crystal  symmetry  theory  result  lab value
CdC6I2  R-3m  r2SCAN+rVV10  net magnetization 0.00 μB per atom  -
trigonal EuLaO₂S  P3m1  the Hubbard-I limit (on PBEsol, with multiplets scaled to measurement)  ΔCT (occupied bands → 4f states) 2.6 eV; lanthanide valence in the Hubbard-I approximation 3  -
hexagonal MnTe  P6₃/m  GGA-PBEsol  density ρ 6.79 g cm⁻³; total DOS at the Fermi energy 0.35 per eV per atom  MnTe (hexagonal, P63/mmc): density = 6 g/cm³ (298 K)
rhombohedral TlLi₅O₃  R3m  r2SCANh  calculated bandgap 2.48 eV  -